Calculated properties

Crystal & Space group & System & Theory & Result & experimental value \\
\hline
monoclinic MnLi₂O₃ & - & [010] axis strained uniaxially by +1.6% & DFT-LDA & a-axis lattice constant 4.816 Å; lattice parameter b 8.489 Å; c-axis lattice parameter 4.889 Å; density ρ 4.114 g/cm³; average nearest-neighbor distance 1.918 Å; minimum first-shell distance around O 1.875 Å & MnLi2O3 (monoclinic layered, C2/m): a = 4.926, b = 8.512, c = 5.022 Å (powder XRD, on the paper's own axes); unstrained MnLi2O3 (monoclinic C/2m, C2/m): density 3.868 g/cm³ (powder, pycnometry) \\
In3Al4P3As4 & R3m & -1.6% uniaxial strain along [0001] & GGA-PBEsol & a-axis lattice constant 4.084 Å; c-axis lattice parameter 68.84 Å; density ρ 4.233 g/cm³; average nearest-neighbor distance 2.444 Å; minimum first-shell distance around P 2.339 Å; longest P bond length in the first coordination shell 2.537 Å & - \\
chalcopyrite AgGaS2 & I-42d & +1% biaxial strain in the (001) plane & GGA-PBE & a-axis lattice constant 5.842 Å; c-axis lattice parameter 10.53 Å; density ρ 4.467 g/cm³; average nearest-neighbor distance 2.395 Å; minimum first-shell distance around Ga 2.334 Å; longest Ga bond length in the first coordination shell 2.334 Å & unstrained AgGaS2 (chalcopyrite, I-42d): a = 5.755, c = 10.28 Å (298 K), density 4.72 g/cm³ (X-ray) \\
RuSrO₃ & Imma & - & GGA-PBEsol & a-axis lattice constant 5.487 Å; lattice parameter b 7.777 Å; c-axis lattice parameter 5.589 Å; density ρ 6.593 g/cm³; average nearest-neighbor distance 2.073 Å; minimum first-shell distance around Sr 2.448 Å & RuSrO3 (orthorhombic perovskite, Pnma): density 6518 kg/m³ \\
Mo₂TaN₃ & P6̄m2 & - & GGA-PBEsol & a-axis lattice constant 2.856 Å; c-axis lattice parameter 17.11 Å; density ρ 11.39 g/cm³; average nearest-neighbor distance 2.174 Å & - \\
Cr₄CoFe₇O₁₆ & P4̄m2 & - & PBE+U & a-axis lattice constant 6.014 Å; c-axis lattice parameter 8.625 Å & - \\
Fe3Co3Ni4 & P4mm & - & GGA-PBE & a-axis lattice constant 2.495 Å; c-axis lattice parameter 17.89 Å; density ρ 8.634 g/cm³; average nearest-neighbor distance 2.485 Å; minimum first-shell distance around Fe 2.495 Å; longest Fe bond length in the first coordination shell 2.543 Å & - \\
Al₄TeSeS₂ & P3m1 & - & PBE+D3(BJ) & a-axis lattice constant 3.725 Å; c-axis lattice parameter 16.14 Å; density ρ 3.242 g/cm³; average nearest-neighbor distance 2.439 Å; minimum first-shell distance around Al 2.362 Å; longest Al bond length in the first coordination shell 2.595 Å & - \\
SnCoH₃ & Cmcm & pressure: 4 GPa & rVV10 & a-axis lattice constant 3.237 Å; lattice parameter b 13.12 Å; c-axis lattice parameter 4.745 Å; density ρ 5.955 g/cm³; average nearest-neighbor distance 1.477 Å; average Sn-site bond length (15 nearest neighbors) 2.726 Å & - \\
h-BN & P63/mmc & -2.4% biaxial strain in the (0001) plane & rev-vdW-DF2 & a-axis lattice constant 2.450 Å; c-axis lattice parameter 6.519 Å; density ρ 2.433 g/cm³; average nearest-neighbor distance 1.414 Å; minimum first-shell distance around B 1.414 Å; longest B bond length in the first coordination shell 1.414 Å & unstrained BN (hexagonal, P63/mmc): density 2.25 g/cm³ (theoretical); unstrained BN (hexagonal, graphite type, P63/mmc): a = 2.51, c = 6.69 Å (298 K) \\
Ni₃PdRu₄Si₄ & Pm & [010] axis strained uniaxially by -1% & r2SCAN meta-GGA & a-axis lattice constant 5.259 Å; lattice parameter b 3.891 Å; c-axis lattice parameter 7.271 Å; density ρ 8.947 g/cm³; average nearest-neighbor distance 2.362 Å; minimum first-shell distance around Ru 2.325 Å & - \\
AlCuC₂O₆ & R3̄ & (0001) plane strained biaxially by -1.5% & GGA-PBEsol & a-axis lattice constant 4.505 Å; c-axis lattice parameter 15.13 Å; density ρ 3.945 g/cm³; average nearest-neighbor distance 1.441 Å; minimum first-shell distance around Cu 2.216 Å; longest Cu bond length in the first coordination shell 2.216 Å & - \\
V₃Sb₂ & R3̄m & (0001) plane strained biaxially by +2% & r2SCAN meta-GGA & a-axis lattice constant 5.601 Å; c-axis lattice parameter 20.24 Å; density ρ 7.181 g/cm³; average nearest-neighbor distance 2.670 Å; minimum first-shell distance around V 2.600 Å; longest V bond length in the first coordination shell 3.001 Å & unstrained V3Sb2 (Fe3Sn2 type, R-3m): density 7.27 g/cm³ (X-ray density, X-ray diffraction); unstrained V3Sb2 (R-3m): a = 5.554, c = 20.337 Å (295 K, powder XRD) \\
rock-salt AgCl & Fm3̄m & (111) plane strained biaxially by -3% & GGA-PBE & a-axis lattice constant 5.580 Å; density ρ 5.499 g/cm³; average nearest-neighbor distance 2.790 Å; minimum first-shell distance around Ag 2.790 Å; longest Ag bond length in the first coordination shell 2.790 Å; (111) out-of-plane strain 4.460 % & unstrained AgCl (cerargyrite, Fm-3m): density 5.56 g/cm³ (given as specific gravity); unstrained AgCl (cubic, Fm-3m): a = 5.55 Å \\
Tl₃Zn₃Nd₂ & Pmmm & (010) plane strained biaxially by -0.8% & GGA-PBE & a-axis lattice constant 4.481 Å; lattice parameter b 4.754 Å; c-axis lattice parameter 9.314 Å; density ρ 9.187 g/cm³; average nearest-neighbor distance 3.201 Å; minimum first-shell distance around Zn 3.177 Å & - \\
GeSi5 & P3m1 & - & GGA-PBE & a-axis lattice constant 3.896 Å; c-axis lattice parameter 9.542 Å; density ρ 2.820 g/cm³; average nearest-neighbor distance 2.374 Å & - \\
PtNiAl2 & Pmn21 & +0.5% biaxial strain in the (100) plane & GGA-PBE & a-axis lattice constant 4.124 Å; lattice parameter b 5.244 Å; c-axis lattice parameter 5.231 Å; density ρ 9.034 g/cm³; average nearest-neighbor distance 2.511 Å; minimum first-shell distance around Pt 2.546 Å & - \\
NiTi₃Si₄ & Pm & [001] axis strained uniaxially by -0.75% & GGA-PBE & a-axis lattice constant 4.973 Å; lattice parameter b 3.852 Å; c-axis lattice parameter 6.064 Å; density ρ 4.599 g/cm³; average nearest-neighbor distance 2.442 Å; minimum first-shell distance around Ti 2.500 Å & - \\
PtMoS₄ & P3̄m1 & [0001] axis strained uniaxially by +2% & PBE+D3(BJ) & a-axis lattice constant 3.233 Å; c-axis lattice parameter 23.59 Å; density ρ 6.519 g/cm³; average nearest-neighbor distance 2.419 Å; minimum first-shell distance around Pt 2.394 Å; longest Pt bond length in the first coordination shell 2.466 Å & - \\
NbTi₃HfN₅ & I4mm & - & r2SCAN meta-GGA & a-axis lattice constant 3.071 Å; c-axis lattice parameter 21.76 Å; density ρ 7.847 g/cm³; average nearest-neighbor distance 2.124 Å & - \\
MgTl2NiF7 & Imma & - & PBE+U & a-axis lattice constant 7.411 Å; lattice parameter b 11.04 Å; c-axis lattice parameter 8.004 Å & - \\
Na8VO6 & P1 & - & PBE+U & a-axis lattice constant 6.377 Å; lattice parameter b 6.395 Å; c-axis lattice parameter 12.77 Å & - \\
In₆Se₇ & P2₁/m & - & GGA-PBEsol & a-axis lattice constant 9.384 Å; lattice parameter b 4.060 Å; c-axis lattice parameter 17.46 Å; density ρ 6.307 g/cm³; average nearest-neighbor distance 2.716 Å; β angle of the conventional unit cell 100.6 deg & a = 9.433, b = 4.068 Å (300 K, powder X-ray diffraction, on the paper's own axes) \\
perovskite MgKF₃ & Pm3̄m & - & r2SCAN meta-GGA & a-axis lattice constant 3.971 Å; density ρ 3.194 g/cm³; average nearest-neighbor distance 2.150 Å & a = 3.973 Å (perovskite, cubic or pseudocubic perovskite cell), density 3.151 g/cm³ (perovskite, single crystal, 298 K, bulk density) \\
alpha-Ti & - & - & DFT-LDA & a-axis lattice constant 2.861 Å; c-axis lattice parameter 4.527 Å; density ρ 4.954 g/cm³; average nearest-neighbor distance 2.802 Å & a = 2.95, c = 4.68 Å (hcp, 298 K), density 4.51 g/cm³ (α, hcp, 293 K) \\
VTaO₅ & P2/m & (001) plane strained biaxially by +2% & GGA-PBEsol & a-axis lattice constant 5.531 Å; lattice parameter b 3.492 Å; c-axis lattice parameter 11.71 Å; density ρ 4.581 g/cm³; average nearest-neighbor distance 1.787 Å; minimum first-shell distance around O 1.659 Å & - \\
Si4C3Ge & Amm2 & - & r2SCAN meta-GGA & a-axis lattice constant 3.207 Å; lattice parameter b 6.663 Å; c-axis lattice parameter 9.443 Å; density ρ 3.638 g/cm³; average nearest-neighbor distance 1.958 Å; minimum first-shell distance around Ge 2.216 Å & - \\
TiHfGe₂ & Cmmm & - & GGA-PBE & a-axis lattice constant 3.841 Å; lattice parameter b 4.862 Å; c-axis lattice parameter 7.567 Å; density ρ 8.734 g/cm³; average nearest-neighbor distance 2.664 Å & - \\
Nb₂Hf₄CN₅ & P3̄m1 & - & r2SCAN meta-GGA & a-axis lattice constant 3.098 Å; c-axis lattice parameter 16.40 Å; density ρ 11.96 g/cm³; average nearest-neighbor distance 2.224 Å & - \\
Al₂Sn & Immm & - & GGA-PBE & a-axis lattice constant 3.075 Å; lattice parameter b 3.964 Å; c-axis lattice parameter 10.24 Å; density ρ 4.596 g/cm³; average nearest-neighbor distance 2.915 Å; minimum first-shell distance around Al 2.834 Å & - \\
Ni₂FeCrP₂ & P6̄2m & (0001) plane strained biaxially by -1.5% & GGA-PBE & a-axis lattice constant 5.729 Å; c-axis lattice parameter 7.009 Å; density ρ 7.180 g/cm³; average nearest-neighbor distance 2.235 Å; minimum first-shell distance around Cr 2.353 Å; longest Cr bond length in the first coordination shell 2.715 Å & - \\
RbCs₃Cl₄ & Cmmm & (001) plane strained biaxially by +1% & GGA-PBE & a-axis lattice constant 8.403 Å; lattice parameter b 16.80 Å; c-axis lattice parameter 4.144 Å; density ρ 3.555 g/cm³; average nearest-neighbor distance 3.585 Å; minimum first-shell distance around Rb 3.566 Å & - \\